{"formula": "rhombohedral La2MnFeO6", "sg": "R-3, No. 148", "case": "uniaxial strain ∥ [0001]: -1%", "xc": "DFT-PBEsol", "remark": "not the ground state", "volume [Å³/atom]": 12}
{"formula": "B2 TiRu", "observed": "formation enthalpy -154 kJ/mol (calorimetry)", "xc": "DFT (r2SCAN)", "formation energy [eV/atom]": -0.9}
{"formula": "SnAs2Se4", "case": "sheet, using the SnSc2Se4 cell parameters", "xc": "hybrid DFT (HSE06)", "remark": "doubtful", "ionization energy [eV]": 5.0}
{"formula": "cubic Cu3SbTe4", "sg": "Pm-3m, No. 221", "xc": "DFT-PBEsol", "formation energy [eV/atom]": 0.2}
{"formula": "HfSe2", "case": "sheet", "xc": "PBE+D3(BJ)", "remark": "without LO-TO splitting", "highest zone-center phonon frequency [cm-1]": 225}
{"formula": "tetragonal Cd3S2Se", "sg": "I-4m2, No. 119", "xc": "PET-OMat-S (machine-learned potential)", "shear modulus (Hill average) [GPa]": 16.73, "Young's modulus (Hill average) [GPa]": 45.16, "elastic constant C11 [GPa]": 78.10, "elastic constant C12 [GPa]": 28.72, "elastic constant C13 [GPa]": 43.64, "elastic constant C33 [GPa]": 63.01}
{"formula": "Sn3Ge3N8", "sg": "P-6", "case": "-2% biaxial strain in the (0001) plane", "xc": "DFT-PBEsol", "strain normal to the (0001) plane [%]": 0.545}
{"formula": "SnGeSSe", "case": "sheet, +1% biaxial strain in its plane", "xc": "DFT-PBEsol", "energy relative to the unstrained cell [meV/atom]": 1.399, "mean in-plane stress, positive in tension [N/m]": 0.568}
{"formula": "monoclinic NbBiO5", "sg": "Cc, No. 9", "xc": "SevenNet-l3i5 (machine-learned potential)", "lowest optical phonon at the zone centre (negative if imaginary) [cm⁻¹]": 85.57}
{"formula": "tetragonal FeCoPtNi5", "sg": "P4/mmm, No. 123", "case": "uniaxial strain ∥ [110]: -1.2%", "xc": "DFT-PBE", "volume [Å³/atom]": 12}
{"formula": "trigonal AuInSn2", "sg": "P-3m1, No. 164", "xc": "DFT-PBE", "density of states within about 0.2 eV of the Fermi level [states/eV per atom]": 0.371, "mean Fermi velocity [10⁵ m/s]": 9.171}
{"formula": "CdF2", "case": "sheet", "xc": "PBE+D3", "theoretical band gap [eV]": 3.8}
{"formula": "PtAg", "sg": "Pm", "xc": "DFT-PBEsol", "density [g/cm³]": 16.10, "mean distance to the nearest neighbour [Å]": 2.772, "lattice constant a [Å]": 4.844, "lattice constant b [Å]": 2.775, "lattice constant c [Å]": 6.973, "β of the conventional cell [°]": 90.01}
{"formula": "Ta2W2Se5Te3", "sg": "P3m1", "case": "+1.5% biaxial strain in the (0001) plane", "xc": "DFT (LDA)", "remark": "doubtful: the average over energy may be far from the value at the Fermi level itself, and can even change the other way", "density of states within about 0.4 eV of the Fermi level [states/eV per atom]": 0.377}
{"formula": "hexagonal IrRhPt6", "sg": "P-6m2, No. 187", "case": "(0001) in-plane biaxial strain of -3.6%", "xc": "DFT (r2SCAN)", "lattice constant a [Å]": 5.267, "lattice constant c [Å]": 4.820, "density [g/cm³]": 21.01, "mean distance to the nearest neighbour [Å]": 2.626, "shortest distance from Rh to its first shell of neighbours [Å]": 2.634, "longest distance from Rh to its first shell of neighbours [Å]": 2.848}
{"formula": "tetragonal ordered Ba0.5Sr0.5TiO3", "sg": "P4/mmm, No. 123", "observed": "Ba0.5Sr0.5TiO3 (alloy, Pm-3m): smallest direct gap 3.96 eV (film, optical transmittance)", "xc": "DFT-PBE", "theoretical smallest direct gap [eV]": 2.050}
{"formula": "Pt3NiGe2Si2", "sg": "Pm", "case": "+2.4% uniaxial strain along [001]", "xc": "DFT-PBEsol", "density of states within about 0.4 eV of the Fermi level [states/eV per atom]": 0.307, "energy relative to the unstrained cell [meV/atom]": 3.825, "uniaxial stress, positive in tension [GPa]": 3.293}
{"formula": "trigonal ScBN2", "sg": "P3m1, No. 156", "xc": "DFT-PBE", "lowest optical phonon at the zone centre (negative if imaginary) [cm⁻¹]": 29.50, "mean electronic relative permittivity": 7.616}
{"formula": "monoclinic ordered Li2CdSn0.5Ge0.5S4", "sg": "Pm, No. 6", "case": "external pressure of 0.5 GPa", "xc": "DFT-PBEsol", "volume [Å³/atom]": 21}
{"formula": "tetragonal GeZrO4", "sg": "P-4m2, No. 115", "xc": "HSE06@PBE", "theoretical smallest direct gap [eV]": 2.364}
{"formula": "rhombohedral AlGaO3", "sg": "R3c, No. 161", "observed": "AlGaO3 (alloy, R-3c): band gap 6.45 eV (film, XPS energy-loss onset)", "xc": "HSE06@PBE", "theoretical smallest direct gap [eV]": 5.743}
{"formula": "orthorhombic Hf3SnO8", "sg": "Amm2, No. 38", "xc": "DFT-PBEsol", "volume [Å³/atom]": 11}
{"formula": "Li2NaSb", "sg": "Fm-3m", "case": "on the lattice of Li2NaBi", "xc": "PET-OMAD-S+D3(BJ) (machine-learned potential)", "remark": "without LO-TO splitting", "highest zone-center phonon frequency [cm-1]": 297}
{"formula": "LiSe4Br", "case": "sheet", "xc": "DFT-PBEsol", "mean distance to the nearest neighbour [Å]": 2.601, "height between the outermost atoms [Å]": 7.631, "lattice constant a [Å]": 3.679, "mean distance from the Se site to its first shell of neighbours [Å]": 2.601}
{"formula": "WMoSeTe3", "sg": "P3m1", "case": "-3% biaxial strain in the (0001) plane", "xc": "rev-vdW-DF2", "volume [Å³/atom]": 23}
{"formula": "orthorhombic Ta2W2Mo", "sg": "Fmm2, No. 42", "case": "-2.4% strain along [001], no Poisson relaxation", "xc": "rev-vdW-DF2", "theoretical band gap [eV]": 0.0}
{"formula": "alumotantite (AlTaO4)", "xc": "DFT-PBE", "theoretical smallest direct gap [eV]": 3.475}
{"formula": "ordered In0.5Ga0.5S0.25Se0.75", "case": "sheet, biaxial strain ε_∥ = +1.5%", "xc": "DFT-PBEsol", "mean distance to the nearest neighbour [Å]": 2.473, "height between the outermost atoms [Å]": 5.121, "shortest distance from In to its first shell of neighbours [Å]": 2.567, "longest distance from In to its first shell of neighbours [Å]": 2.659}
{"formula": "tetragonal Sr2CuTeO6", "sg": "I4/mmm, No. 139", "case": "using the Ba2CuTeO6 cell parameters", "xc": "DFT-PBEsol", "mean distance to the nearest neighbour [Å]": 2.136, "mean distance from the Sr site to its 12 nearest neighbours [Å]": 2.868}
{"formula": "Al2NAs", "sg": "P3m1", "xc": "PBE+D4", "formation energy [eV/atom]": -0.4}
{"formula": "Pb2ZrTiO6", "sg": "Pmm2", "xc": "PBEsol+U", "theoretical smallest direct gap [eV]": 2.556}
{"formula": "monoclinic CoPd2Au2Cu", "sg": "Pm, No. 6", "case": "(001) in-plane biaxial strain of -1%", "xc": "PET-OMat-S (machine-learned potential)", "energy relative to the unstrained cell [meV/atom]": 2.291, "mean in-plane stress, positive in tension [GPa]": -2.499}